Computed values

## cubic Cs2NaAlF6 in Fm-3m, -2% biaxial strain in the (001) plane
PET-OMat-S (machine-learned potential) results
V/N: 16.6 Å^3/atom
measured: unstrained Cs2NaAlF6 (R-3m): volume = 16.42 Å³/atom (diffraction)

## K₂SrO₂ in No. 12
GW (G₀W₀@PBEsol) results
theoretical E_g: 1.15 eV

## BaKOH in No. 129
PBEsol results
electron effective mass m*: 0.56 m0

## MnTe in No. 36, (100) in-plane biaxial strain of -1.2%
r²SCAN results
maximum zone-centre vibrational frequency of the computational cell: 193.3 cm⁻¹
largest on-site spin moment: 4.464 μB
E(ε) − E(0): 1.579 meV/atom
average in-plane stress (tensile positive): -0.661 GPa
measured: unstrained MnTe (NiAs type, P63/mmc): ordered moment = 5 μB (for Mn)

## Al₂Rh₃Fe in No. 123, +3% strain applied along the [100] axis
r²SCAN results
lowest zone-center optical phonon frequency (negative if imaginary): 115.1 cm⁻¹

## YLaCN₂O₂ in No. 156, under 10 GPa
PBEsol results
V/N: 13.9 Å^3/atom

## Bi₄Mg₅Sr in No. 164
PET-OMat-S+D3(BJ) (machine-learned potential) results
lowest zone-center optical phonon frequency (negative if imaginary): 34.30 cm⁻¹
isotropic average of the lattice thermal conductivity tensor at 300 K: 1.455 W m⁻¹ K⁻¹
κ_L (⊥ c, 300 K): 1.284 W m⁻¹ K⁻¹
c-axis component of the lattice thermal conductivity tensor at 300 K: 1.798 W m⁻¹ K⁻¹
average κ_L at 300 K (isotopically pure): 1.457 W m⁻¹ K⁻¹

## SnSi₃ in No. 63, (001) in-plane biaxial strain of -3%
r²SCAN results
maximum first-shell bond length around tin: 2.640 angstrom
out-of-plane strain normal to (001): 2.209 %